orthorhombic BaCeGe2 [Cmcm] was studied in DFT-PBEsol, where its heat of formation equals -0.65 eV/atom.
Within PET-OMat-S (machine-learned potential), monoclinic La2CoSiGe [Cm] (uniaxially strained by -1.6% along [100]) is found to have a volume of 22.6 Å³ per atom.
Within DFT (r2SCAN), rhombohedral WPb3S4Se4 [R3m] is found to have a reflectance at 589 nm of 36.59 %, a refractive index at a wavelength of 589 nm of 3.332, an extinction coefficient at 589 nm of 1.501, a refractive index at a wavelength of 193 nm of 1.474, an extinction coefficient at 193 nm of 1.958 and an E_onset (α = 10 μm⁻¹) of 0.833 eV.
Within HSE06+D3, orthorhombic N [Immm] (under 6 GPa pressure) is found to have a calculated E_g (direct) of 9.103 eV and an orientationally averaged effective hole mass (harmonic average) of 2.952 m_0. In the lab, N2 (Pa-3) shows an optical gap of 8.5 eV (film, 6 K, VUV absorption).
triclinic C12H8Br2CuN4 [P-1] was studied in DFT (LDA) (remark: doubtful: it includes the strain energy of another functional's geometry), where its heat of formation equals -0.01 eV/atom.
rhombohedral NaLiGeTeO6 [R3] (biaxial ε_∥ = -1%, (0001) plane) was studied in DFT-PBEsol, where its m_e* equals 0.49 m_0.
Within rev-vdW-DF2, orthorhombic ZrTe5 [Cmcm] (uniaxially strained by -1.5% along [001]) is found to have an elastic strain energy of 1.582 meV per atom and a uniaxial stress (tension positive) of -1.007 GPa.
Within hybrid DFT (HSE06), orthorhombic ZrTi2Pt2NiGe3 [Imm2] is found to have a ρ_calc of 9.174 g/cm^3 and a mean NN distance of 2.496 angstrom.
Within r²SCAN+rVV10, IrNiZn6 [Pmm2] is found to have a density of states within about 0.2 eV of the Fermi energy of 0.317 states/eV per atom.
orthorhombic RbNa2P [Pmmn] (same cell size and shape as CsNa2P) was studied in hybrid DFT (HSE06), where its calculated E_g (direct) equals 0.667 eV.
NdNi4Cu [Cmmm] (-0.75% biaxial strain in the (001) plane) was studied in PET-OMat-S (machine-learned potential), where its volume equals 14.1 Å³ per atom.
Within DFT-PBEsol, monoclinic HfTa4C3N [Cm] (uniaxially strained by +1% along [100]) is found to have a volume of 12.2 Å³ per atom.
orthorhombic Y2ScZn6Al6 [Fmmm] (uniaxially strained by -2.4% along [001]) was studied in r²SCAN+rVV10, where its density of states within about 0.4 eV of the Fermi energy equals 0.250 states/eV per atom, its elastic strain energy equals 5.502 meV per atom and its uniaxial stress (tension positive) equals -4.265 GPa.
tetragonal CaPt2GaPb [P4/nmm] was studied in DFT (r2SCAN), where its ρ_calc equals 11.12 g/cm^3, its mean NN distance equals 2.755 angstrom, its lattice parameter a equals 4.218 angstrom, its unit-cell parameter c equals 11.87 angstrom and its Pb-site bond length averaged over the 5 nearest neighbours equals 2.749 angstrom.
Within DFT-PBEsol, tetragonal Ta2Pd [I4/mcm] is found to have a density of states within about 0.2 eV of the Fermi energy of 0.962 states/eV per atom.
triclinic H2InCl5 [P1] was studied in PBEsol+D3(BJ) (remark: doubtful: it includes the strain energy of another functional's geometry), where its heat of formation equals -0.85 eV/atom.
Zr5Ge3 [P63/mcm] (+1% biaxial strain in the (0001) plane) was studied in DFT-PBEsol, where its volume equals 19.6 Å³ per atom.
tetragonal SrPd2ZnAl [I-4m2] was studied in hybrid DFT (HSE06), where its wavenumber of the lowest-lying optical phonon at the Brillouin zone centre (negative if imaginary) equals 86.95 cm-1.
Within SevenNet-0 (machine-learned potential), rhombohedral LaNi4Ga2Al [R-3m] is found to have a shear modulus (VRH average) of 22.07 GPa, an aggregate Young's modulus Y (VRH) of 61.96 GPa, an elastic stiffness c11 of 153.2 GPa, an elastic stiffness c12 of 106.4 GPa, an elastic stiffness c13 of 79.31 GPa and an elastic stiffness c33 of 138.5 GPa.
Within DFT (r2SCAN), rhombohedral Cs4CdAs2 [R-3m] is found to have a calculated E_g (direct) of 1.150 eV.
Within r²SCAN+SOC, tetragonal Zr4Ti4CuAg3 [I4mm] is found to have a density of states within about 0.4 eV of the Fermi energy of 0.834 states/eV per atom.
Within PET-MAD-S 1.6+D3(BJ) (machine-learned potential), K2Na3Br5 [C2/m] is found to have a bulk elastic modulus of 19 GPa.
Within MACE-MPA-0 (machine-learned potential), tetragonal LiMnBi [P4/nmm] (remark: not the ground state) is found to have a heat of formation of 0.05 eV/atom.
tetragonal Co5WSi4 [P4/mmm] was studied in DFT (r2SCAN), where its polycrystalline transverse sound velocity equals 3.292 km/s and its Debye temperature (elastic) equals 494.9 K.